First-principles data

compound; symmetry; theory; E_f [eV per atom]; experiment
iron(III) tantalate (FeTaO4); P21/c, monoclinic; r2SCAN+rVV10; -2.53; -
HgTiI3; P-6c2, hexagonal; r2SCAN+rVV10; -0.65; -
Pb2(BF4)IF2; Cm, monoclinic; optB86b-vdW; -2.38; -
Rb2Co2O5; Cccm, orthorhombic; DFT-r2SCAN; -1.31; -
cesium tetrafluoroaurate (CsAuF4); Immm, orthorhombic; DFT-HSE06; -1.83; -
Cs2Pa(O2)F5; C2/c, monoclinic; r2SCAN+rVV10; -3.26; -
copper iron sulfide (CuFeS2); P-42m, tetragonal; DFT-r2SCAN; -0.47; CuFeS2 (I-42d): formation enthalpy -194 kJ/mol, or -0.502 eV per atom (at 298.15 K, from equilibrium measurements)
PbAuO2; P-1; DFT-r2SCAN; -0.72; -
CoICl; I212121, orthorhombic; r2SCAN+U; -0.67; -
TaTeSe; P63mc, hexagonal; rev-vdW-DF2; -0.55; -
Li2Sr2Nb3O10; I4/mmm; DFT-r2SCAN; -2.99; -
calcium nitride (Ca3N2); R-3c, rhombohedral; r2SCANh; -0.91; Ca3N2 (Ia-3): formation enthalpy -431 kJ/mol, or -0.8934 eV/atom (single crystal, 298 K)
AgCuO2; R3; DFT-r2SCAN; -0.43; -
K2AgFeI6; C2, monoclinic; r2SCAN+rVV10; -0.81; -
Pd5In3; Pbam, orthorhombic; DFT-PBE; -0.52; -
LaAu2ZnGe; I4mm, tetragonal; DFT-r2SCAN; -0.65; -